Crystal	Symmetry	System	experiment	Method	Remark	Result
rhombohedral PbAs$_2$S$_2$Te$_2$	R$\bar{3}$m	-	-	LDA (VWN)	-	electron effective mass 0.09 m_e
LiWO3	Pm-3m	-	-	GGA-PBE	-	cell volume per atom 12 A^3/atom
monoclinic GeSSe	Pc	-	-	GGA-PBEsol	-	ΔH$_f$ -0.3 eV atom⁻¹
hexagonal InGaS$_2$	P$\bar{6}$m2	pressure: 1 GPa	-	HSE	-	theoretical electronic band gap 1.9 eV
monoclinic Sn4SeSTe2	P2/m, no. 10	using the Pb4SeSTe2 cell parameters	-	MACE-MPA-0 (machine-learned potential)	-	compression modulus 31 GPa
LN-type ZnTiO$_3$	-	[1$\bar{1}$00] axis strained uniaxially by +0.5%	-	GGA-PBE	-	cell volume per atom 11 A^3/atom
monoclinic MnPS$_3$	C2/m	+1% equibiaxial strain in (001)	MnPS3 (C2/m): a = 6.077, b = 10.524, c = 6.796 Å (on the paper's own axes)	rev-vdW-DF2	-	a-axis lattice constant 6.054 Å; length of lattice vector b 10.50 Å; length of lattice vector c 6.676 Å; ρ 2.987 g/cm^3; average nearest-neighbor distance 2.156 Å; shortest bond length from P to its first coordination sphere 2.049 Å
orthorhombic CdHgZnTe$_3$	Imm2	-	-	GGA-PBEsol	doubtful: the gap is so narrow that the bands may be inverted	electron effective mass 0.02 m_e
monoclinic Co$_4$GeSi$_3$	P2$_1$	pressure: 5 GPa	-	LDA	-	density of states within about 0.4 eV of the Fermi energy 0.381 states/eV per atom
triclinic Hf$_3$WO$_8$	P1	-	-	r²SCAN+rVV10	-	density of states within about 0.4 eV of the Fermi energy 0.402 states/eV per atom
trigonal AgCoGaF$_6$	P321	-	-	PBE+U	-	ΔH$_f$ -2.3 eV atom⁻¹
Sn2SiC	Cm	-	-	r²SCAN	-	cell volume per atom 22 A^3/atom
monoclinic SnSiO$_4$	P2	[010] axis strained uniaxially by -1%	-	r²SCAN	-	cell volume per atom 14 A^3/atom
CoAlO3	R-3	at 3 GPa	-	AM05	-	cell volume per atom 8 A^3/atom
GaTe	-	atomically thin sheet, uniaxial strain of +3% in the sheet plane, transverse to the shortest primitive vector	-	HSE06@PBE	-	theoretical electronic band gap 1.8 eV
TaW7N8	Fmm2	-	-	PET-OMat-S (machine-learned potential)	without LO-TO splitting	highest phonon wavenumber at q = 0 (without LO–TO splitting) 591 cm⁻¹
Sr4Nb2O9	P-3m1	-	-	SCAN	-	electron effective mass 0.81 m_e
tetragonal Sr$_2$TiSnO$_6$	P4/mmm	pressure: 3 GPa	-	GGA-PBEsol	-	a-axis lattice constant 5.591 Å; length of lattice vector c 3.971 Å; ρ 5.857 g/cm^3; average nearest-neighbor distance 2.118 Å; shortest bond length from Sn to its first coordination sphere 1.985 Å; first-shell Sn bond distance (max.) 2.027 Å
trigonal Zn$_3$S$_2$Te	P3m1	-	-	PET-OMAD-S (machine-learned potential)	-	lowest zone-center optical phonon frequency (negative if imaginary) 42.08 cm⁻¹
CuAu-ordered InGaP2	P-4m2	on the lattice of InAlP2	InGaP2 (alloy, F-43m): electron mass 0.092 m_e (film, optically detected cyclotron resonance)	revTPSS	-	electron effective mass 0.09 m_e
TiNiGa	P-62m	-	volume 14.08 Å³/atom (diffraction)	GGA-PBEsol	-	cell volume per atom 13 A^3/atom
Sn$_2$SO	-	atomically thin sheet, both in-plane lattice constants changed by +2%	-	HSE06@PBE	-	theoretical electronic band gap 2.2 eV
monoclinic NaCrO$_2$	C2/m	-	-	PBE+U	-	largest local spin magnetic moment μ$_{spin}$ 2.487 Bohr magnetons
monoclinic Hf$_3$ZrS$_5$Se$_3$	Pm	[100] axis strained uniaxially by +3%	-	GLLB-SC	-	harmonic average of the effective mass of holes over crystal directions 0.357 m_e
tetragonal HfTa$_2$NbC$_4$	I4/mmm	+2.25% equibiaxial strain in (110)	-	r²SCAN	-	density of states within about 0.2 eV of the Fermi energy 0.299 states/eV per atom
Ni2SiGe	Pmc21	-	-	LDA	-	density of states within about 0.2 eV of the Fermi energy 0.277 states/eV per atom
K2NaGaAs2	Ibam	-3% biaxial strain in the (001) plane	-	GGA-PBEsol	without LO-TO splitting	highest phonon wavenumber at q = 0 (without LO–TO splitting) 232 cm⁻¹
trigonal GeSi$_3$	P3m1	-	-	LDA	-	C$_{33}$ 213.7 GPa; C$_{44}$ 49.95 GPa; isotropic Poisson ratio (VRH) 0.218; hardness (Vickers, empirical estimate) 9.588 GPa; longitudinal acoustic velocity (polycrystalline average) 7.362 km s⁻¹; v$_t$ (polycrystal) 4.421 km s⁻¹
Ce2SiGe	Pmn21	-	-	LDA	-	magnetic moment per atom 0.2 μB/atom
tetragonal TiCoCuAl	P4mm	-	-	GGA-PBEsol	-	density of states within about 0.2 eV of the Fermi energy 0.716 states/eV per atom; Fermi-surface average of v$_F$ 2.957 10⁵ m/s; orientationally averaged unscreened plasma frequency 4.198 eV; in-plane Drude plasma frequency 4.428 eV; intraband plasma frequency ω$_p$ (E ∥ c) 3.694 eV; orientationally averaged ρλ figure of merit 10.94 10⁻¹⁶ Ω m²
AgGaTe2	R3m	-	-	LDA	-	density of states within about 0.2 eV of the Fermi energy 0.589 states/eV per atom; Fermi-surface average of v$_F$ 6.270 10⁵ m/s
MgAgAs-type LuAuSn	-	[001] axis strained uniaxially by -1.6%	-	GGA-PBE	-	ρ 11.16 g/cm^3; average nearest-neighbor distance 2.873 Å; shortest bond length from Sn to its first coordination sphere 2.873 Å; first-shell Sn bond distance (max.) 2.873 Å; average Poisson strain 0.529 %